YKTe<sub>2</sub> in R-3m, No. 166 | r2SCAN+rVV10 | lattice contribution to the thermal conductivity along a at 300 K (Boltzmann transport, r2SCAN functional) 4.20 W m-1 K-1 | b-axis κ<sub>l</sub> at T = 300 K obtained by solving the BTE with the r²SCAN functional 4.20 W m-1 K-1 | phonon thermal conductivity along the c axis at 300 K from r2SCAN Boltzmann transport calculations 2.42 W m-1 K-1 | mean free path above which phonons carry half of the heat at 300 K (Boltzmann transport, r²SCAN) 19.2 nm | average lattice thermal conductivity κ<sub>L</sub> at 300 K without isotope scattering (Boltzmann transport equation, r2SCAN) 3.68 W m-1 K-1 | proportion of heat-carrying phonon scattering due to four-phonon interactions in an r2SCAN BTE calculation at 300 K 11.2 %
Y<sub>2</sub>SiSe in I4<sub>1</sub>/amd, No. 141 | DFT (r2SCAN) (remark: without scattering by electrons; metallic, and in good metals electrons carry most of the heat; the lattice part leaves out scattering by electrons, so may be too high) | lattice contribution to the thermal conductivity along a at 300 K (Boltzmann transport, r2SCAN functional) 22.51 W m-1 K-1 | b-axis κ<sub>l</sub> at T = 300 K obtained by solving the BTE with the r²SCAN functional 22.51 W m-1 K-1 | phonon thermal conductivity along the c axis at 300 K from r2SCAN Boltzmann transport calculations 19.48 W m-1 K-1 | average lattice thermal conductivity κ<sub>L</sub> at 300 K without isotope scattering (Boltzmann transport equation, r2SCAN) 22.40 W m-1 K-1 | lattice thermal conductivity along the most conductive direction at 300 K (BTE, r2SCAN) 22.51 W m-1 K-1
Zr<sub>3</sub>GeO<sub>8</sub> in P-43m, No. 215 | DFT (r2SCAN) | lattice contribution to the thermal conductivity along a at 300 K (Boltzmann transport, r2SCAN functional) 7.63 W m-1 K-1 | b-axis κ<sub>l</sub> at T = 300 K obtained by solving the BTE with the r²SCAN functional 7.63 W m-1 K-1 | phonon thermal conductivity along the c axis at 300 K from r2SCAN Boltzmann transport calculations 7.63 W m-1 K-1 | mean free path above which phonons carry half of the heat at 300 K (Boltzmann transport, r²SCAN) 24.7 nm | average lattice thermal conductivity κ<sub>L</sub> at 300 K without isotope scattering (Boltzmann transport equation, r2SCAN) 7.71 W m-1 K-1 | proportion of heat-carrying phonon scattering due to four-phonon interactions in an r2SCAN BTE calculation at 300 K 4.0 %
Bi<sub>2</sub>GeO<sub>5</sub> in Cmc2<sub>1</sub>, No. 36 | r2SCAN+rVV10 | lattice contribution to the thermal conductivity along a at 300 K (Boltzmann transport, r2SCAN functional) 1.29 W m-1 K-1 | b-axis κ<sub>l</sub> at T = 300 K obtained by solving the BTE with the r²SCAN functional 1.80 W m-1 K-1 | phonon thermal conductivity along the c axis at 300 K from r2SCAN Boltzmann transport calculations 2.28 W m-1 K-1 | mean free path above which phonons carry half of the heat at 300 K (Boltzmann transport, r²SCAN) 9.7 nm | average lattice thermal conductivity κ<sub>L</sub> at 300 K without isotope scattering (Boltzmann transport equation, r2SCAN) 1.79 W m-1 K-1 | proportion of heat-carrying phonon scattering due to four-phonon interactions in an r2SCAN BTE calculation at 300 K 17.7 %
Ag2 Be1 Si1 Te4 in I-4 | r2SCAN+rVV10 | lattice contribution to the thermal conductivity along a at 300 K (Boltzmann transport, r2SCAN functional) 1.59 W m-1 K-1 | b-axis κ<sub>l</sub> at T = 300 K obtained by solving the BTE with the r²SCAN functional 1.59 W m-1 K-1 | phonon thermal conductivity along the c axis at 300 K from r2SCAN Boltzmann transport calculations 1.32 W m-1 K-1 | mean free path above which phonons carry half of the heat at 300 K (Boltzmann transport, r²SCAN) 40.3 nm | average lattice thermal conductivity κ<sub>L</sub> at 300 K without isotope scattering (Boltzmann transport equation, r2SCAN) 1.51 W m-1 K-1 | proportion of heat-carrying phonon scattering due to four-phonon interactions in an r2SCAN BTE calculation at 300 K 23.0 %
Ge<sub>3</sub>AsP<sub>2</sub> in C2/m, No. 12 | r2SCAN+D4 | lattice contribution to the thermal conductivity along a at 300 K (Boltzmann transport, r2SCAN functional) 6.87 W m-1 K-1 | b-axis κ<sub>l</sub> at T = 300 K obtained by solving the BTE with the r²SCAN functional 40.89 W m-1 K-1 | phonon thermal conductivity along the c axis at 300 K from r2SCAN Boltzmann transport calculations 9.84 W m-1 K-1 | proportion of heat-carrying phonon scattering due to four-phonon interactions in an r2SCAN BTE calculation at 300 K 6.3 % | mean free path above which phonons carry half of the heat at 300 K (Boltzmann transport, r²SCAN) 120.7 nm | average lattice thermal conductivity κ<sub>L</sub> at 300 K without isotope scattering (Boltzmann transport equation, r2SCAN) 22.56 W m-1 K-1
Be<sub>2</sub>ZnSe<sub>3</sub> in Cc, No. 9 | DFT (r2SCAN) | lattice contribution to the thermal conductivity along a at 300 K (Boltzmann transport, r2SCAN functional) 20.10 W m-1 K-1 | b-axis κ<sub>l</sub> at T = 300 K obtained by solving the BTE with the r²SCAN functional 17.52 W m-1 K-1 | phonon thermal conductivity along the c axis at 300 K from r2SCAN Boltzmann transport calculations 20.32 W m-1 K-1 | mean free path above which phonons carry half of the heat at 300 K (Boltzmann transport, r²SCAN) 201.9 nm | average lattice thermal conductivity κ<sub>L</sub> at 300 K without isotope scattering (Boltzmann transport equation, r2SCAN) 20.93 W m-1 K-1 | proportion of heat-carrying phonon scattering due to four-phonon interactions in an r2SCAN BTE calculation at 300 K 6.1 %
Sb2TeSe2 in C2/m | r2SCAN+rVV10 | lattice contribution to the thermal conductivity along a at 300 K (Boltzmann transport, r2SCAN functional) 0.53 W m-1 K-1 | b-axis κ<sub>l</sub> at T = 300 K obtained by solving the BTE with the r²SCAN functional 1.48 W m-1 K-1 | phonon thermal conductivity along the c axis at 300 K from r2SCAN Boltzmann transport calculations 0.84 W m-1 K-1 | mean free path above which phonons carry half of the heat at 300 K (Boltzmann transport, r²SCAN) 16.5 nm | average lattice thermal conductivity κ<sub>L</sub> at 300 K without isotope scattering (Boltzmann transport equation, r2SCAN) 0.94 W m-1 K-1 | proportion of heat-carrying phonon scattering due to four-phonon interactions in an r2SCAN BTE calculation at 300 K 8.4 %
Zn2Ge3O8 in P4332 | DFT (r2SCAN) | lattice contribution to the thermal conductivity along a at 300 K (Boltzmann transport, r2SCAN functional) 10.88 W m-1 K-1 | b-axis κ<sub>l</sub> at T = 300 K obtained by solving the BTE with the r²SCAN functional 10.88 W m-1 K-1 | phonon thermal conductivity along the c axis at 300 K from r2SCAN Boltzmann transport calculations 10.88 W m-1 K-1 | mean free path above which phonons carry half of the heat at 300 K (Boltzmann transport, r²SCAN) 145.8 nm | average lattice thermal conductivity κ<sub>L</sub> at 300 K without isotope scattering (Boltzmann transport equation, r2SCAN) 11.01 W m-1 K-1 | proportion of heat-carrying phonon scattering due to four-phonon interactions in an r2SCAN BTE calculation at 300 K 3.8 %
Bi<sub>2</sub>Sc<sub>2</sub>BaO in P4/mmm, No. 123 | r2SCAN+rVV10 (remark: without scattering by electrons; metallic, and in good metals electrons carry most of the heat; the lattice part leaves out scattering by electrons, so may be too high) | lattice contribution to the thermal conductivity along a at 300 K (Boltzmann transport, r2SCAN functional) 4.27 W m-1 K-1 | b-axis κ<sub>l</sub> at T = 300 K obtained by solving the BTE with the r²SCAN functional 4.27 W m-1 K-1 | phonon thermal conductivity along the c axis at 300 K from r2SCAN Boltzmann transport calculations 1.78 W m-1 K-1 | average lattice thermal conductivity κ<sub>L</sub> at 300 K without isotope scattering (Boltzmann transport equation, r2SCAN) 3.45 W m-1 K-1 | lattice thermal conductivity along the most conductive direction at 300 K (BTE, r2SCAN) 4.27 W m-1 K-1
chalcopyrite SnMgP<sub>2</sub> | r2SCAN+rVV10 | lattice contribution to the thermal conductivity along a at 300 K (Boltzmann transport, r2SCAN functional) 17.92 W m-1 K-1 | b-axis κ<sub>l</sub> at T = 300 K obtained by solving the BTE with the r²SCAN functional 17.92 W m-1 K-1 | phonon thermal conductivity along the c axis at 300 K from r2SCAN Boltzmann transport calculations 20.27 W m-1 K-1 | mean free path above which phonons carry half of the heat at 300 K (Boltzmann transport, r²SCAN) 240.9 nm | average lattice thermal conductivity κ<sub>L</sub> at 300 K without isotope scattering (Boltzmann transport equation, r2SCAN) 19.73 W m-1 K-1 | proportion of heat-carrying phonon scattering due to four-phonon interactions in an r2SCAN BTE calculation at 300 K 8.0 %
defect chalcopyrite ZnGa2Se4 in I-4 | r2SCAN+rVV10 | lattice contribution to the thermal conductivity along a at 300 K (Boltzmann transport, r2SCAN functional) 7.82 W m-1 K-1 | b-axis κ<sub>l</sub> at T = 300 K obtained by solving the BTE with the r²SCAN functional 7.82 W m-1 K-1 | phonon thermal conductivity along the c axis at 300 K from r2SCAN Boltzmann transport calculations 10.15 W m-1 K-1 | mean free path above which phonons carry half of the heat at 300 K (Boltzmann transport, r²SCAN) 102.1 nm | average lattice thermal conductivity κ<sub>L</sub> at 300 K without isotope scattering (Boltzmann transport equation, r2SCAN) 8.88 W m-1 K-1 | proportion of heat-carrying phonon scattering due to four-phonon interactions in an r2SCAN BTE calculation at 300 K 7.3 %
MgAl2O4 in Imma | DFT (r2SCAN) | lattice contribution to the thermal conductivity along a at 300 K (Boltzmann transport, r2SCAN functional) 47.62 W m-1 K-1 | b-axis κ<sub>l</sub> at T = 300 K obtained by solving the BTE with the r²SCAN functional 45.87 W m-1 K-1 | phonon thermal conductivity along the c axis at 300 K from r2SCAN Boltzmann transport calculations 47.92 W m-1 K-1 | mean free path above which phonons carry half of the heat at 300 K (Boltzmann transport, r²SCAN) 102.6 nm | average lattice thermal conductivity κ<sub>L</sub> at 300 K without isotope scattering (Boltzmann transport equation, r2SCAN) 47.98 W m-1 K-1 | proportion of heat-carrying phonon scattering due to four-phonon interactions in an r2SCAN BTE calculation at 300 K 2.9 % [lab value: MgAl2O4 (Fd-3m): thermal conductivity = 15 W/(m K) (ceramic); MgAl2O4 (spinel, Fd-3m): thermal conductivity = 14.6 W/(m K) (298 K)]
lanthanum zirconate in Fd-3m, No. 227 | DFT (r2SCAN) | lattice contribution to the thermal conductivity along a at 300 K (Boltzmann transport, r2SCAN functional) 2.35 W m-1 K-1 | b-axis κ<sub>l</sub> at T = 300 K obtained by solving the BTE with the r²SCAN functional 2.35 W m-1 K-1 | phonon thermal conductivity along the c axis at 300 K from r2SCAN Boltzmann transport calculations 2.35 W m-1 K-1 | mean free path above which phonons carry half of the heat at 300 K (Boltzmann transport, r²SCAN) 16.2 nm | average lattice thermal conductivity κ<sub>L</sub> at 300 K without isotope scattering (Boltzmann transport equation, r2SCAN) 2.35 W m-1 K-1 | proportion of heat-carrying phonon scattering due to four-phonon interactions in an r2SCAN BTE calculation at 300 K 14.0 % [lab value: thermal conductivity = 2.14 W/(m K) (polycrystal, 95.5% dense, 295 K, laser flash)]
CdAl4As4Se in R3m | r2SCAN+rVV10 | lattice contribution to the thermal conductivity along a at 300 K (Boltzmann transport, r2SCAN functional) 20.38 W m-1 K-1 | b-axis κ<sub>l</sub> at T = 300 K obtained by solving the BTE with the r²SCAN functional 20.38 W m-1 K-1 | phonon thermal conductivity along the c axis at 300 K from r2SCAN Boltzmann transport calculations 5.26 W m-1 K-1 | mean free path above which phonons carry half of the heat at 300 K (Boltzmann transport, r²SCAN) 72.8 nm | average lattice thermal conductivity κ<sub>L</sub> at 300 K without isotope scattering (Boltzmann transport equation, r2SCAN) 15.47 W m-1 K-1 | proportion of heat-carrying phonon scattering due to four-phonon interactions in an r2SCAN BTE calculation at 300 K 17.4 %
ordered MgSe<sub>0.5</sub>S<sub>0.5</sub> in R3m, No. 160 | r2SCAN+rVV10 | lattice contribution to the thermal conductivity along a at 300 K (Boltzmann transport, r2SCAN functional) 21.49 W m-1 K-1 | b-axis κ<sub>l</sub> at T = 300 K obtained by solving the BTE with the r²SCAN functional 21.49 W m-1 K-1 | phonon thermal conductivity along the c axis at 300 K from r2SCAN Boltzmann transport calculations 14.43 W m-1 K-1 | mean free path above which phonons carry half of the heat at 300 K (Boltzmann transport, r²SCAN) 70.4 nm | average lattice thermal conductivity κ<sub>L</sub> at 300 K without isotope scattering (Boltzmann transport equation, r2SCAN) 20.49 W m-1 K-1 | proportion of heat-carrying phonon scattering due to four-phonon interactions in an r2SCAN BTE calculation at 300 K 11.0 %
InCd<sub>2</sub>AgS<sub>4</sub> in Cm, No. 8 | r2SCAN+rVV10 | lattice contribution to the thermal conductivity along a at 300 K (Boltzmann transport, r2SCAN functional) 0.96 W m-1 K-1 | b-axis κ<sub>l</sub> at T = 300 K obtained by solving the BTE with the r²SCAN functional 1.50 W m-1 K-1 | phonon thermal conductivity along the c axis at 300 K from r2SCAN Boltzmann transport calculations 0.96 W m-1 K-1 | mean free path above which phonons carry half of the heat at 300 K (Boltzmann transport, r²SCAN) 7.0 nm | average lattice thermal conductivity κ<sub>L</sub> at 300 K without isotope scattering (Boltzmann transport equation, r2SCAN) 1.14 W m-1 K-1 | proportion of heat-carrying phonon scattering due to four-phonon interactions in an r2SCAN BTE calculation at 300 K 36.6 %
mercuric chromate in Cmcm, No. 63 | DFT (r2SCAN) | lattice contribution to the thermal conductivity along a at 300 K (Boltzmann transport, r2SCAN functional) 2.05 W m-1 K-1 | b-axis κ<sub>l</sub> at T = 300 K obtained by solving the BTE with the r²SCAN functional 1.12 W m-1 K-1 | phonon thermal conductivity along the c axis at 300 K from r2SCAN Boltzmann transport calculations 1.28 W m-1 K-1 | mean free path above which phonons carry half of the heat at 300 K (Boltzmann transport, r²SCAN) 4.0 nm | average lattice thermal conductivity κ<sub>L</sub> at 300 K without isotope scattering (Boltzmann transport equation, r2SCAN) 1.48 W m-1 K-1 | proportion of heat-carrying phonon scattering due to four-phonon interactions in an r2SCAN BTE calculation at 300 K 26.1 %
AgZn2GaS4 in I-42m | DFT (r2SCAN) | lattice contribution to the thermal conductivity along a at 300 K (Boltzmann transport, r2SCAN functional) 4.96 W m-1 K-1 | b-axis κ<sub>l</sub> at T = 300 K obtained by solving the BTE with the r²SCAN functional 4.96 W m-1 K-1 | phonon thermal conductivity along the c axis at 300 K from r2SCAN Boltzmann transport calculations 4.23 W m-1 K-1 | mean free path above which phonons carry half of the heat at 300 K (Boltzmann transport, r²SCAN) 93.4 nm | average lattice thermal conductivity κ<sub>L</sub> at 300 K without isotope scattering (Boltzmann transport equation, r2SCAN) 4.78 W m-1 K-1 | proportion of heat-carrying phonon scattering due to four-phonon interactions in an r2SCAN BTE calculation at 300 K 24.0 %
Ga<sub>2</sub>InP<sub>3</sub> in Cc, No. 9 | r2SCAN+rVV10 | lattice contribution to the thermal conductivity along a at 300 K (Boltzmann transport, r2SCAN functional) 41.19 W m-1 K-1 | b-axis κ<sub>l</sub> at T = 300 K obtained by solving the BTE with the r²SCAN functional 36.93 W m-1 K-1 | phonon thermal conductivity along the c axis at 300 K from r2SCAN Boltzmann transport calculations 36.49 W m-1 K-1 | mean free path above which phonons carry half of the heat at 300 K (Boltzmann transport, r²SCAN) 454.9 nm | average lattice thermal conductivity κ<sub>L</sub> at 300 K without isotope scattering (Boltzmann transport equation, r2SCAN) 39.50 W m-1 K-1 | proportion of heat-carrying phonon scattering due to four-phonon interactions in an r2SCAN BTE calculation at 300 K 17.8 %
hexagonal antiperovskite Ba<sub>3</sub>SbN | r2SCAN+rVV10 | lattice contribution to the thermal conductivity along a at 300 K (Boltzmann transport, r2SCAN functional) 0.87 W m-1 K-1 | b-axis κ<sub>l</sub> at T = 300 K obtained by solving the BTE with the r²SCAN functional 0.87 W m-1 K-1 | phonon thermal conductivity along the c axis at 300 K from r2SCAN Boltzmann transport calculations 2.67 W m-1 K-1 | mean free path above which phonons carry half of the heat at 300 K (Boltzmann transport, r²SCAN) 6.8 nm | average lattice thermal conductivity κ<sub>L</sub> at 300 K without isotope scattering (Boltzmann transport equation, r2SCAN) 1.47 W m-1 K-1 | proportion of heat-carrying phonon scattering due to four-phonon interactions in an r2SCAN BTE calculation at 300 K 13.1 %
SrAs2O6 in P63/mcm | DFT (r2SCAN) | lattice contribution to the thermal conductivity along a at 300 K (Boltzmann transport, r2SCAN functional) 18.85 W m-1 K-1 | b-axis κ<sub>l</sub> at T = 300 K obtained by solving the BTE with the r²SCAN functional 18.85 W m-1 K-1 | phonon thermal conductivity along the c axis at 300 K from r2SCAN Boltzmann transport calculations 8.18 W m-1 K-1 | mean free path above which phonons carry half of the heat at 300 K (Boltzmann transport, r²SCAN) 41.0 nm | average lattice thermal conductivity κ<sub>L</sub> at 300 K without isotope scattering (Boltzmann transport equation, r2SCAN) 15.35 W m-1 K-1 | proportion of heat-carrying phonon scattering due to four-phonon interactions in an r2SCAN BTE calculation at 300 K 2.6 %
BaGe3O4 in P-62c | DFT (r2SCAN) | lattice contribution to the thermal conductivity along a at 300 K (Boltzmann transport, r2SCAN functional) 2.82 W m-1 K-1 | b-axis κ<sub>l</sub> at T = 300 K obtained by solving the BTE with the r²SCAN functional 2.82 W m-1 K-1 | phonon thermal conductivity along the c axis at 300 K from r2SCAN Boltzmann transport calculations 12.98 W m-1 K-1 | mean free path above which phonons carry half of the heat at 300 K (Boltzmann transport, r²SCAN) 67.2 nm | average lattice thermal conductivity κ<sub>L</sub> at 300 K without isotope scattering (Boltzmann transport equation, r2SCAN) 6.28 W m-1 K-1 | proportion of heat-carrying phonon scattering due to four-phonon interactions in an r2SCAN BTE calculation at 300 K 4.9 %
RuCdO<sub>4</sub> in P2/c, No. 13 | DFT (r2SCAN) (remark: without scattering by spins) | lattice contribution to the thermal conductivity along a at 300 K (Boltzmann transport, r2SCAN functional) 1.93 W m-1 K-1 | b-axis κ<sub>l</sub> at T = 300 K obtained by solving the BTE with the r²SCAN functional 1.22 W m-1 K-1 | phonon thermal conductivity along the c axis at 300 K from r2SCAN Boltzmann transport calculations 3.95 W m-1 K-1 | average lattice thermal conductivity κ<sub>L</sub> at 300 K without isotope scattering (Boltzmann transport equation, r2SCAN) 2.38 W m-1 K-1 | lattice thermal conductivity along the most conductive direction at 300 K (BTE, r2SCAN) 3.95 W m-1 K-1
RuSi2 in Cmce | DFT (r2SCAN) | lattice contribution to the thermal conductivity along a at 300 K (Boltzmann transport, r2SCAN functional) 21.38 W m-1 K-1 | b-axis κ<sub>l</sub> at T = 300 K obtained by solving the BTE with the r²SCAN functional 19.62 W m-1 K-1 | phonon thermal conductivity along the c axis at 300 K from r2SCAN Boltzmann transport calculations 18.79 W m-1 K-1 | mean free path above which phonons carry half of the heat at 300 K (Boltzmann transport, r²SCAN) 65.1 nm | average lattice thermal conductivity κ<sub>L</sub> at 300 K without isotope scattering (Boltzmann transport equation, r2SCAN) 21.02 W m-1 K-1 | Γ<sub>4ph</sub>/Γ<sub>total</sub> of heat-carrying phonons (r2SCAN, 300 K) 1.69 %
Ta<sub>2</sub>LaSrO<sub>3</sub>N<sub>3</sub> in P1, No. 1 | DFT (r2SCAN) | lattice contribution to the thermal conductivity along a at 300 K (Boltzmann transport, r2SCAN functional) 2.90 W m-1 K-1 | b-axis κ<sub>l</sub> at T = 300 K obtained by solving the BTE with the r²SCAN functional 2.80 W m-1 K-1 | phonon thermal conductivity along the c axis at 300 K from r2SCAN Boltzmann transport calculations 2.42 W m-1 K-1 | mean free path above which phonons carry half of the heat at 300 K (Boltzmann transport, r²SCAN) 4.1 nm | average lattice thermal conductivity κ<sub>L</sub> at 300 K without isotope scattering (Boltzmann transport equation, r2SCAN) 2.71 W m-1 K-1 | proportion of heat-carrying phonon scattering due to four-phonon interactions in an r2SCAN BTE calculation at 300 K 13.2 %
HgCd2O3 in R-3m | DFT (r2SCAN) | lattice contribution to the thermal conductivity along a at 300 K (Boltzmann transport, r2SCAN functional) 5.12 W m-1 K-1 | b-axis κ<sub>l</sub> at T = 300 K obtained by solving the BTE with the r²SCAN functional 5.12 W m-1 K-1 | phonon thermal conductivity along the c axis at 300 K from r2SCAN Boltzmann transport calculations 6.96 W m-1 K-1 | mean free path above which phonons carry half of the heat at 300 K (Boltzmann transport, r²SCAN) 30.3 nm | average lattice thermal conductivity κ<sub>L</sub> at 300 K without isotope scattering (Boltzmann transport equation, r2SCAN) 5.78 W m-1 K-1 | proportion of heat-carrying phonon scattering due to four-phonon interactions in an r2SCAN BTE calculation at 300 K 8.4 %
Sr-åkermanite (Sr2MgSi2O7) in P-421m | DFT (r2SCAN) | lattice contribution to the thermal conductivity along a at 300 K (Boltzmann transport, r2SCAN functional) 3.17 W m-1 K-1 | b-axis κ<sub>l</sub> at T = 300 K obtained by solving the BTE with the r²SCAN functional 3.17 W m-1 K-1 | phonon thermal conductivity along the c axis at 300 K from r2SCAN Boltzmann transport calculations 2.24 W m-1 K-1 | mean free path above which phonons carry half of the heat at 300 K (Boltzmann transport, r²SCAN) 29.9 nm | average lattice thermal conductivity κ<sub>L</sub> at 300 K without isotope scattering (Boltzmann transport equation, r2SCAN) 2.88 W m-1 K-1 | proportion of heat-carrying phonon scattering due to four-phonon interactions in an r2SCAN BTE calculation at 300 K 11.4 %
ZnAg<sub>2</sub>SiTe<sub>4</sub> in I-4, No. 82 | r2SCAN+rVV10 | lattice contribution to the thermal conductivity along a at 300 K (Boltzmann transport, r2SCAN functional) 1.15 W m-1 K-1 | b-axis κ<sub>l</sub> at T = 300 K obtained by solving the BTE with the r²SCAN functional 1.15 W m-1 K-1 | phonon thermal conductivity along the c axis at 300 K from r2SCAN Boltzmann transport calculations 1.00 W m-1 K-1 | mean free path above which phonons carry half of the heat at 300 K (Boltzmann transport, r²SCAN) 38.8 nm | average lattice thermal conductivity κ<sub>L</sub> at 300 K without isotope scattering (Boltzmann transport equation, r2SCAN) 1.11 W m-1 K-1 | 4-phonon to total scattering rate ratio τ<sub>4ph</sub>⁻¹/τ<sub>tot</sub>⁻¹ for heat-carrying modes at 300 K (r2SCAN with dispersion correction) 26.7 %
AuCuTeSe<sub>3</sub> in P2<sub>1</sub>/m, No. 11 | DFT (r2SCAN) (remark: without scattering by electrons) | lattice contribution to the thermal conductivity along a at 300 K (Boltzmann transport, r2SCAN functional) 1.53 W m-1 K-1 | b-axis κ<sub>l</sub> at T = 300 K obtained by solving the BTE with the r²SCAN functional 3.55 W m-1 K-1 | phonon thermal conductivity along the c axis at 300 K from r2SCAN Boltzmann transport calculations 3.96 W m-1 K-1 | average lattice thermal conductivity κ<sub>L</sub> at 300 K without isotope scattering (Boltzmann transport equation, r2SCAN) 3.10 W m-1 K-1 | lattice thermal conductivity along the most conductive direction at 300 K (BTE, r2SCAN) 4.23 W m-1 K-1
Rb3SbSe4 in Pnma | r2SCAN+rVV10 | lattice contribution to the thermal conductivity along a at 300 K (Boltzmann transport, r2SCAN functional) 0.35 W m-1 K-1 | b-axis κ<sub>l</sub> at T = 300 K obtained by solving the BTE with the r²SCAN functional 0.38 W m-1 K-1 | phonon thermal conductivity along the c axis at 300 K from r2SCAN Boltzmann transport calculations 0.29 W m-1 K-1 | mean free path above which phonons carry half of the heat at 300 K (Boltzmann transport, r²SCAN) 10.3 nm | average lattice thermal conductivity κ<sub>L</sub> at 300 K without isotope scattering (Boltzmann transport equation, r2SCAN) 0.34 W m-1 K-1 | proportion of heat-carrying phonon scattering due to four-phonon interactions in an r2SCAN BTE calculation at 300 K 13.2 %
Cu2SnSe2S in Cmc21 | DFT (r2SCAN) (remark: without scattering by electrons) | lattice contribution to the thermal conductivity along a at 300 K (Boltzmann transport, r2SCAN functional) 5.13 W m-1 K-1 | b-axis κ<sub>l</sub> at T = 300 K obtained by solving the BTE with the r²SCAN functional 5.43 W m-1 K-1 | phonon thermal conductivity along the c axis at 300 K from r2SCAN Boltzmann transport calculations 5.94 W m-1 K-1 | average lattice thermal conductivity κ<sub>L</sub> at 300 K without isotope scattering (Boltzmann transport equation, r2SCAN) 5.55 W m-1 K-1 | lattice thermal conductivity along the most conductive direction at 300 K (BTE, r2SCAN) 5.94 W m-1 K-1